DFT results

r2SCAN+D3(BJ) gives TaInS<sub>2</sub>Se<sub>2</sub> in Pm a lattice constant a of 5.979 Å, a cell length b of 3.627 Å, a length of lattice vector c of 6.703 Å, a D<sub>calc</sub> of 5.922 g/cm3, a mean nearest-neighbour distance of 2.515 Å and a β (conventional cell) of 92.49 °.
PBEsol predicts that WTiO<sub>5</sub> in Pm (at 2.5 GPa) has a lattice constant a of 6.097 Å, a cell length b of 3.696 Å, a length of lattice vector c of 7.264 Å, a D<sub>calc</sub> of 6.330 g/cm3, a mean nearest-neighbour distance of 1.858 Å and a d<sub>min</sub>(W–first shell) of 1.777 Å.
GFN1-xTB (tight binding) gives CuPt-ordered InGaP2 in R3m a volume per atom of 24 Å³ per atom.
PET-OMAD-S (machine-learned potential) gives HfSiC<sub>2</sub> in P6<sub>3</sub>mc a Hill shear modulus of 56.21 GPa, an isotropic Young's modulus in the Voigt–Reuss–Hill (VRH) scheme of 151.4 GPa, an elastic stiffness coefficient c<sub>11</sub> of 270.9 GPa, an elastic stiffness coefficient c<sub>12</sub> of 107.4 GPa, an elastic stiffness coefficient c<sub>13</sub> of 103.0 GPa and an elastic stiffness coefficient c<sub>33</sub> of 320.1 GPa.
When WTe2 (6-layer polytype, Pmn21) is measured, the band gap is 0.03 eV (film, doped, 2 layers, 10 K, ARPES). GW (G₀W₀@LDA) gives 2H-WTe<sub>2</sub> (+0.75% uniaxial strain along [1-100]) a computed band gap E<sub>g</sub> of 1.1 eV.
PBEsol+U predicts that ZnMgSeTe in Pmm2 has a lowest zone-center optical phonon frequency (negative if imaginary) of 53.05 cm^-1.
In the lab, unstrained AlSb (F-43m) shows a smallest direct gap of 2.21 eV (298 K). LDA predicts that AlSb in F-43m (-3% biaxial strain in the (001) plane) has a computed smallest direct gap of 1.626 eV.
PBEsol gives ZrSi<sub>3</sub>O<sub>8</sub> in R3m a ΔH<sub>f</sub> of -2.9 eV atom⁻¹.
PBEsol gives NiHfGeSi in Pm (+2.4% biaxial strain in the (001) plane, other dimensions held) (remark: doubtful) an E<sub>strain</sub> of 15.27 meV atom⁻¹.
Experimentally, RbF (Fm-3m) has a volume of 22.43 Å³/atom (diffraction). MACE-MPA-0+D3(BJ) (machine-learned potential) gives RbF in Fm-3m a volume per atom of 22 Å³ per atom.
PET-MAD-S 1.6+D3(BJ) (machine-learned potential) predicts that Mg2SnGeN4 in Pc (+0.75% biaxial strain in the (100) plane) has an E<sub>strain</sub> of 1.219 meV atom⁻¹ and an average in-plane stress (tensile positive) of 2.099 GPa.
WC gives PbTi<sub>2</sub>Ba<sub>3</sub>O<sub>9</sub> in Cmmm a harmonic mean of the directional hole effective masses of 1.330 m₀.